{"formula": "ordered Ga0.5Al0.5As0.75Sb0.25", "sg": "R3m", "case": "(11-20) surface, 6.1 Å slab", "xc": "DFT-PBEsol", "ionization energy [eV]": 5.06}
{"formula": "Cd2AsCl", "sg": "P3m1", "case": "(11-20) surface, 4.4 Å film", "xc": "PBE+D3", "ionization energy [eV]": 5.45}
{"formula": "GaBSb2", "sg": "R3m", "case": "(11-20) surface, 4.0 Å slab", "xc": "DFT-PBEsol", "ionization energy [eV]": 5.03}
{"formula": "ZrO2", "sg": "Pca21", "case": "(100) surface, 5.3 Å film", "xc": "DFT (LDA)", "ionization energy [eV]": 7.63}
{"formula": "antifluorite sodium selenide", "case": "(110) surface, 4.8 Å slab", "xc": "DFT-r2SCAN", "ionization energy [eV]": 4.56}
{"formula": "ordered Ga0.5Al0.5N", "case": "slab cut parallel to the (11-20) plane, ≈8 Å thick, Ga → In substitution at the outermost Ga sites", "xc": "DFT-PBEsol", "ionization energy [eV]": 5.27}
{"formula": "beta-silicon nitride", "sg": "P63/m", "case": "(0001) surface, 4.4 Å slab", "xc": "WC", "ionization energy [eV]": 5.84}
{"formula": "germanium disulfide-II", "case": "(110) surface, 7.9 Å slab", "xc": "DFT-r2SCAN", "ionization energy [eV]": 6.90}
{"formula": "InBP2", "sg": "R3m", "case": "(11-20) surface, 5.4 Å slab", "xc": "DFT (LDA)", "ionization energy [eV]": 4.50}
{"formula": "HfPt3S3Se5", "sg": "Pm", "case": "freestanding sheet, 1L nanosheet", "xc": "PBE+D3(BJ)", "remark": "doubtful", "ionization energy [eV]": 5.25}
{"formula": "2H-WS2", "sg": "P63/mmc", "case": "sheet, 2 layers", "xc": "DFT (LDA)", "ionization energy [eV]": 5.50, "lab value": "WS2 (R3m): ionisation energy = 5.74 eV (film, 1 layer)"}
{"formula": "ordered In0.75Ga0.25As0.5Sb0.5", "sg": "Cm", "case": "(010) surface, 11.0 Å slab", "xc": "DFT-HSE06", "ionization energy [eV]": 5.07}
{"formula": "HfSSe", "sg": "C2/m", "case": "sheet, 2 layers", "xc": "HSE06@PBE", "ionization energy [eV]": 6.15}
{"formula": "SnZnSe2", "sg": "R3m", "case": "freestanding sheet, 3L", "xc": "PBE+D3", "remark": "doubtful", "ionization energy [eV]": 6.18}
{"formula": "cubic gallium arsenide", "case": "(110) surface, 4.0 Å slab", "xc": "PBE+D3(BJ)", "ionization energy [eV]": 5.18, "lab value": "ionisation energy = 5.56 eV ((110) face)"}
{"formula": "CsSbF6", "sg": "R-3", "case": "(11-20) surface, 8.2 Å film", "xc": "DFT-PBE", "ionization energy [eV]": 9.51}